Simulation summary

DFT-PBEsol predicts that TaTe4 [P4/mcc] ((001) in-plane biaxial strain of -3.6%) has a lattice parameter along the a axis of 6.254 Å, a c-axis lattice parameter of 6.843 Å, a density of 8.579 g/cm3, an average nearest-neighbor distance ⟨d_NN⟩ of 2.845 Å, a minimum first-shell distance around Te of 2.845 Å and a first-shell Te bond distance (max.) of 3.214 Å. Measurements on unstrained TaTe4 (P4/mcc) find a = 6.51, c = 6.81 Å (powder X-ray diffraction).
optB88-vdW predicts that TiW2MoS8 [P3m1] has a calculated band gap E_g of 0.00 eV.